Computed values

| compound | space group | case | observed | functional | remark | result |
|---|---|---|---|---|---|---|
| cubic Laves phase ZrZn₂ | - | - | - | optB88-vdW | - | lowest zone-centre optic mode frequency (negative when imaginary) 111.3 cm^-1 |
| tetragonal lithium strontium niobium oxide Li₂SrNb₂O₇ | I4/mmm | -2% isotropic strain within the (001) plane | unstrained Li2SrNb2O7 (I4/mmm): a = 3.958, c = 18.011 Å (diffraction) | DFT-PBE | - | lattice parameter a 3.900 Å; unit-cell parameter c 18.85 Å; calculated density 4.627 g/cm3; mean NN distance 2.037 Å; shortest Nb–X distance (X in the first shell) 1.892 Å; distance from Nb to its farthest first-shell neighbor 2.157 Å |
| trigonal YAlBN₃ | P3m1 | - | - | MACE-MPA-0 (machine-learned potential) | - | ΔHf -0.74 eV atom⁻¹ |
| trigonal tungsten ruthenium nitride WRuN₂ | P3m1 | - | - | r2SCAN+D3(BJ)-ATM | - | ΔHf 0.05 eV atom⁻¹ |
| orthorhombic tungsten titanium vanadium sulfide W₂TiVS₈ | Cmm2 | - | - | PET-OMAD-S (machine-learned potential) | - | incompressibility 117 GPa |
| monoclinic magnesium cadmium oxide Mg₅CdO₆ | C2/m | +1.5% equibiaxial strain in (001), other strain components zero | - | DFT-PBEsol | doubtful | harmonic average of the effective mass of holes over crystal directions 1.270 m₀ |
| orthorhombic zirconium tungsten vanadium oxide Zr₂WVO₈ | Cmmm | - | - | DFT-HSE06 | - | largest single-site spin moment (m_max) 2.429 Bohr magnetons |
| sillimanite (Al₂SiO₅) | Pnma | - | band gap 9.1 eV (single crystal, XPS valence edge plus core-level electron energy loss onset) | HSE06@PBE | - | computed smallest direct gap 7.165 eV |